DFT results

Task: estimate the DFT (r2SCAN) result for Ag$_5$PS$_4$Cl$_2$ (Amm2) (+3% [001] uniaxial strain).
Answer: hole conductivity effective mass (directional harmonic mean) 1.256 m₀

Q: What does DFT-PBEsol give for B19 MoIr (Pmma) (-2% uniaxial strain along [010])?
A: The V/N is 14 A^3/atom.
In the lab, unstrained MoIr (Pmma) shows a volume of 14.64 Å³/atom (diffraction).

Task: estimate the DFT-PBE result for HgTe (F-43m).
Answer: unit-cell parameter a 6.666 Å, theoretical density 7.358 g/cm³ and mean nearest-neighbour (NN) spacing 2.887 Å
Experiment gives it a = 6.429 Å (sphalerite, 298 K) and a density of 8.17 g/cm³.

Q: What does LDA+U give for a freestanding sheet of TaMoO$_4$ (both in-plane lattice constants changed by +1.5%)?
A: The workfunction is 7.6 eV.

Q: What does revPBE give for TaNbCN (P3m1)?
A: The electronic density of states near the Fermi level (within about 0.2 eV) is 0.645 states/eV per atom and the average Fermi velocity is 3.607 10⁵ m/s.

Q: What does LAK give for NbTiO4 (P4/mmm) (+1.6% uniaxial strain along [001])?
A: The electronic density of states near the Fermi level (within about 0.2 eV) is 0.531 states/eV per atom, the spin polarization around the Fermi energy is 99.93 % and the max. atomic spin moment m$_s$ is 0.631 μ_B.

Q: What does SevenNet-l3i5 (machine-learned potential) give for SrPbZr$_2$O$_6$ (Pmm2) (remark: without LO-TO splitting)?
A: The maximum zone-center phonon frequency (no LO-TO splitting) is 705 cm-1.

Q: What does DFT (LDA) give for 1T-WS$_2$ (under 1 GPa pressure) (remark: doubtful: it includes the strain energy of another functional's geometry)?
A: The enthalpy referenced to the 2H polymorph with trigonal prismatic coordination is 297.9 meV/atom.

Task: estimate the TPSS result for TiReS$_2$Se$_2$ (Pm).
Answer: electronic density of states near the Fermi level (within about 0.4 eV) 0.468 states/eV per atom

Task: estimate the DFT (r2SCAN) result for cubic perovskite PbSnO$_3$ (under 5 GPa pressure).
Answer: unit-cell parameter a 4.039 Å, theoretical density 9.426 g/cm³, mean nearest-neighbour (NN) spacing 2.187 Å, shortest Sn nearest-neighbour distance 2.019 Å, longest center-to-vertex distance in the Sn coordination polyhedron 2.019 Å and volume change -2.705 %
Measurements on PbSnO3 (phase not stated) at ambient pressure find a density of 8.1 g/cm³.

Task: estimate the PBE+D3(BJ) result for Sr2CuO2I2 (I4/mmm) (-2.4% uniaxial strain along [110]).
Answer: strain-induced change in total energy 4.669 meV/atom and uniaxial stress σ (positive in tension) -2.697 GPa

Q: What does DFT-PBEsol give for Cd$_3$ZnTe$_2$Se$_2$ (Pm) (-0.75% isotropic strain within the (001) plane)?
A: The unit-cell parameter a is 7.067 Å, the lattice constant b is 4.320 Å, the lattice parameter c is 7.629 Å, the theoretical density is 5.816 g/cm³, the mean nearest-neighbour (NN) spacing is 2.580 Å and the shortest Se nearest-neighbour distance is 2.441 Å.

Q: What does DFT-PBEsol give for Ge$_7$Sn$_3$ (Imm2) (remark: doubtful)?
A: The electronic density of states near the Fermi level (within about 0.2 eV) is 0.047 states/eV per atom.

Task: estimate the PET-MAD-S 1.6 (machine-learned potential) result for MgHfSi$_2$O$_7$ (C2) (-2.4% isotropic strain within the (010) plane).
Answer: V/N 11 A^3/atom

Q: What does DFT (r2SCAN) give for Si$_2$C (P3m1) (under 6 GPa pressure)?
A: The electronic density of states near the Fermi level (within about 0.4 eV) is 0.140 states/eV per atom.

Task: estimate the DFT (LDA) result for SiGe$_7$ (Cm).
Answer: calculated bandgap 0.0 eV

Q: What does DFT (r2SCAN) give for MgSiO$_3$ (Cm)?
A: The effective mass of electrons is 0.45 m₀.

Task: estimate the PET-OMAD-S (machine-learned potential) result for CsGa7 (R-3m) (-4.5% uniaxial strain along [1-100], other dimensions held).
Answer: strain-induced change in total energy 11.79 meV/atom and uniaxial stress σ (positive in tension) -3.947 GPa

Task: estimate the SevenNet-0 (machine-learned potential) result for NaLaTi$_2$O$_6$ (Fm-3m).
Answer: Hill shear modulus 93.02 GPa, polycrystalline Young's modulus (Hill) 237.3 GPa, single-crystal elastic constant C11 318.4 GPa, single-crystal elastic constant C12 105.3 GPa, single-crystal elastic constant C44 84.96 GPa and polycrystalline Poisson's ratio ν (Hill average) 0.276

Task: estimate the PET-OMat-S (machine-learned potential) result for Ru2Co3Si10 (I4/mmm).
Answer: bulk modulus B$_0$ 165 GPa

Task: estimate the DFT (LDA) result for zinc blende MgTe.
Answer: effective mass of electrons 0.16 m₀

Task: estimate the DFT-PBEsol result for Co$_8$Si$_3$Ge (Pm) (uniaxial [010] strain of -3%, laterally clamped).
Answer: spin polarization around the Fermi energy -3.97 %, max. atomic spin moment m$_s$ 0.255 μ_B and uniaxial stress σ (positive in tension) -13.51 GPa

Task: estimate the DFT-PBEsol result for GeSi$_3$O$_8$ (Cmmm) (+1% isotropic strain within the (001) plane).
Answer: wavenumber of the lowest-lying optical phonon at the Brillouin zone centre (negative if imaginary) 204.8 cm-1, orientationally averaged electronic relative permittivity ε$_r$,∞ 3.685 and orientationally averaged refractive index in the long-wavelength limit 1.920

Q: What does DFT (r2SCAN) give for Ag$_4$SSe (Amm2) (remark: doubtful: it relaxed to a cell whose proportions differ from the given one's by over 8%)?
A: The hole conductivity effective mass (directional harmonic mean) is 0.538 m₀.